Crystal  Symmetry  System  Functional  Computed E_gap [eV]  expt.
TaAlCaSrO6  F-43m  -  LDA  3.46  -
Al2PAs  R3m  -  HSE06@PBE  2.05  -
Ga3InZn2O8  R-3m  cell parameters taken from Zn2InAl3O8  PBEsol  2.36  -
Sn2Si3  Imm2  +1% biaxial strain in the (100) plane, other dimensions held  LDA  0.00  -
MnTe (manganese(II) telluride)  P63/mmc  2 GPa  r2SCAN  0.00  MnTe (P63/mmc): band gap 1.3 eV (roughly, an indirect gap, at liquid-helium temperature, on a bulk sample)
AlGaN2  R3m  +0.75% uniaxial strain parallel to [11-20]  PBE0@PBE  4.61  -
ice VIII (dihydrogen monoxide)  -  applied [110]–[001] shear of +1.8%  PBE+D3(BJ)  5.36  unstrained H2O (ice, P63/mmc): optical gap 7.4 eV (ultraviolet absorption edge)
CdMgB4H16  Cmm2  -  HSE06  5.80  -